Simulation summary

DFT (PBEsol) gives tetragonal lead zirconium oxide (PbZrO3) (P4mm) (biaxial ε_∥ = -2%, (001) plane) (remark: without LO-TO splitting) an ω_max(Γ) of 585 cm⁻¹. SevenNet-l3i5 (machine-learned potential) predicts that Ga5PAs4 (R3m) (remark: without LO-TO splitting) has an ω_max(Γ) of 332 cm⁻¹. rev-vdW-DF2 predicts that hcp Pd (P63/mmc) (remark: without LO-TO splitting) has an ω_max(Γ) of 220 cm⁻¹. DFT (LDA) predicts that orthorhombic boron nitride (BN) (Fmm2) (biaxial ε_∥ = +1.5%, (010) plane) (remark: without LO-TO splitting) has an ω_max(Γ) of 1308 cm⁻¹. Experiment gives unstrained BN (hexagonal, AA' stacking, P63/mmc) a highest zone-centre phonon of 1367 cm⁻¹ (infrared spectroscopy). DFT (LDA) gives 3C-carborundum (F-43m) (remark: without LO-TO splitting) an ω_max(Γ) of 798 cm⁻¹. In the lab, it shows a highest zone-centre phonon of 797.5 cm⁻¹ (3C (zinc blende), 292 K, FTIR reflectance). PET-MAD-S 1.6 (machine-learned potential) predicts that SnSiGe2 (P-4m2) (remark: without LO-TO splitting) has an ω_max(Γ) of 376 cm⁻¹. DFT (PBEsol) predicts that SrBiO2I (Cmcm) (+1% biaxial strain in the (010) plane, other dimensions held) (remark: without LO-TO splitting) has an ω_max(Γ) of 513 cm⁻¹. PET-OMat-S (machine-learned potential) predicts that orthorhombic In2GaAl2Sb5 (Imm2) (remark: without LO-TO splitting) has an ω_max(Γ) of 296 cm⁻¹. PET-MAD-S 1.6 (machine-learned potential) predicts that monoclinic Li3Mg2Bi2 (C2/m) (remark: without LO-TO splitting) has an ω_max(Γ) of 415 cm⁻¹. MACE-MPA-0 (machine-learned potential) gives orthorhombic PbGaAlTe4 (I222) (remark: without LO-TO splitting) an ω_max(Γ) of 282 cm⁻¹. PET-MAD-S 1.6 (machine-learned potential) predicts that a sheet of PbSc2Te4 (remark: without LO-TO splitting) has an ω_max(Γ) of 242 cm⁻¹. MACE-MPA-0 (machine-learned potential) gives Nb2C (P-3m1) (remark: without LO-TO splitting) an ω_max(Γ) of 550 cm⁻¹. DFT (r2SCAN) predicts that zinc-blende CdSe (F-43m) (+1.5% biaxial strain in the (111) plane) (remark: without LO-TO splitting) has an ω_max(Γ) of 159 cm⁻¹. Experimentally, unstrained CdSe (zincblende, F-43m) has a zone-centre TO phonon of 169 cm⁻¹ (300 K). CHGNet 0.3.0 (machine-learned potential) gives tetragonal SnZnPF (P4/mmm) (remark: without LO-TO splitting) an ω_max(Γ) of 303 cm⁻¹. DFT (PBEsol) gives trigonal InAlSb2 (P3m1) (remark: without LO-TO splitting) an ω_max(Γ) of 305 cm⁻¹. DFT (PBEsol) gives RuCuAl12 (Amm2) (at 2.5 GPa) (remark: without LO-TO splitting) an ω_max(Γ) of 439 cm⁻¹. PET-OMat-S (machine-learned potential) gives cubic TiRuCoNi (F-43m) (remark: without LO-TO splitting) an ω_max(Γ) of 228 cm⁻¹. DFT (PBE) predicts that orthorhombic gallium orthovanadate (GaVO4) (Cmmm) (remark: without LO-TO splitting) has an ω_max(Γ) of 766 cm⁻¹. MACE-MPA-0 (machine-learned potential) gives cubic RbKPtI6 (F-43m) (remark: without LO-TO splitting) an ω_max(Γ) of 174 cm⁻¹. SCC-DFTB+LJ (tight binding) gives a sheet of carbon (C) (uniaxial strain of +2.4% in the sheet plane, transverse to the shortest primitive vector) (remark: without LO-TO splitting) an ω_max(Γ) of 1740 cm⁻¹. DFT (PBEsol) predicts that trigonal Si3As4 (P31c) (biaxial ε_∥ = -3.6%, (0001) plane) (remark: without LO-TO splitting) has an ω_max(Γ) of 427 cm⁻¹. PET-MAD-S 1.6 (machine-learned potential) gives NaCl-type caesium iodide ((001) biaxial strain, ε_∥ = +3%, ε_⊥ = 0) (remark: without LO-TO splitting) an ω_max(Γ) of 64 cm⁻¹. Experimentally, unstrained CsI (Pm-3m) has a highest zone-centre phonon of 63.71 cm⁻¹ (measured phonon dispersion). DFT (r2SCAN) predicts that tetragonal TiSi2C3 (I-4m2) (remark: without LO-TO splitting) has an ω_max(Γ) of 839 cm⁻¹. WC gives Na4HgAs2 (R-3m) (remark: without LO-TO splitting) an ω_max(Γ) of 248 cm⁻¹.